{"compound": "NbTe2", "space_group": "P63/mmc, No. 194", "system": "+2% biaxial strain in the (0001) plane", "observed": "unstrained NbTe2 (C2/m): volume = 26.20 Å³/atom (diffraction)", "method": "rev-vdW-DF2", "volume per atom [Å3/atom]": 26.8}
{"compound": "BPt2", "space_group": "P4/mmm, No. 123", "method": "BLYP", "volume per atom [Å3/atom]": 13.9}
{"compound": "CrFe2NZn", "space_group": "P4/mmm, No. 123", "method": "SevenNet-0 (machine-learned potential)", "volume per atom [Å3/atom]": 10.8}
{"compound": "Zr3Hf2S7Se3", "space_group": "P3m1", "method": "r2SCAN+D3(BJ)", "volume per atom [Å3/atom]": 23.3}
{"compound": "Zn2GaPN4", "space_group": "I-4", "method": "DFT-HSE06", "volume per atom [Å3/atom]": 10.6}
{"compound": "NaO12Pb4Ta3", "space_group": "Im-3m, No. 229", "method": "MACE-MPA-0 (machine-learned potential)", "volume per atom [Å3/atom]": 14.1}
{"compound": "Cu2ZnTiS2Se2", "space_group": "Fmm2", "method": "DFT-r2SCAN", "volume per atom [Å3/atom]": 20.3}
{"compound": "Br22C10", "space_group": "P-1, No. 2", "system": "-1.6% biaxial strain in the (100) plane", "method": "HSE06+D3(BJ)", "volume per atom [Å3/atom]": 24.0}
{"compound": "B2 SnTe", "system": "at 4 GPa", "observed": "SnTe (Fm-3m) at ambient pressure: volume = 31.45 Å³/atom (diffraction)", "method": "HSEsol", "volume per atom [Å3/atom]": 25.7}
{"compound": "SnO2", "space_group": "R-3m", "observed": "SnO2 (P42/mnm): volume = 11.92 Å³/atom (diffraction)", "method": "rev-vdW-DF2", "volume per atom [Å3/atom]": 13.4}
{"compound": "NiS2", "space_group": "P-3m1, No. 164", "observed": "NiS2 (Pa-3): volume = 15.24 Å³/atom (135 K, diffraction)", "method": "r2SCAN+D3(BJ)", "volume per atom [Å3/atom]": 15.2}
{"compound": "Ba3O6W", "space_group": "Fm-3m, No. 225", "method": "MACE-MPA-0 (machine-learned potential)", "volume per atom [Å3/atom]": 18.1}
{"compound": "MgPb5Se3Te3", "space_group": "P3m1, No. 156", "method": "DFT-HSE06", "volume per atom [Å3/atom]": 30.4}
{"compound": "W3GaC2", "space_group": "P63/mmc", "method": "PET-MAD-S 1.6 (machine-learned potential)", "volume per atom [Å3/atom]": 12.3}
{"compound": "COS", "space_group": "R3m, No. 160", "system": "+1% biaxial strain in the (10-10) plane", "method": "r2SCAN+rVV10", "volume per atom [Å3/atom]": 20.1}
{"compound": "Ca5Ga4Sn", "space_group": "P4/mmm, No. 123", "method": "DFT-r2SCAN", "volume per atom [Å3/atom]": 25.1}
{"compound": "Co7Fe", "space_group": "P-6m2, No. 187", "method": "SevenNet-l3i5 (machine-learned potential)", "volume per atom [Å3/atom]": 10.8}
{"compound": "PbBi2ZrO6", "space_group": "R3", "method": "MACE-MPA-0+D3(BJ) (machine-learned potential)", "volume per atom [Å3/atom]": 16.0}
{"compound": "Ag8In5Ni", "space_group": "Amm2, No. 38", "system": "at 20 GPa", "method": "DFT-r2SCAN", "volume per atom [Å3/atom]": 16.0}
{"compound": "B6Sb", "space_group": "R-3m, No. 166", "method": "DFT-r2SCAN", "volume per atom [Å3/atom]": 10.4}
{"compound": "CoMo4NiPt2", "space_group": "Amm2, No. 38", "method": "DFT-r2SCAN", "volume per atom [Å3/atom]": 14.1}
{"compound": "Ti3Te4", "space_group": "C2/m", "system": "at 4.5 GPa", "method": "DFT-PBEsol", "volume per atom [Å3/atom]": 21.7}
{"compound": "C26H10F2N4S2", "space_group": "P-1, No. 2", "observed": "volume = 11.63 Å³/atom (298 K, diffraction)", "method": "HSE06+D3", "volume per atom [Å3/atom]": 11.5}
{"compound": "Ta16Cu2Au2AlGa3", "space_group": "I422", "system": "at 3 GPa", "method": "DFT-r2SCAN", "volume per atom [Å3/atom]": 16.8}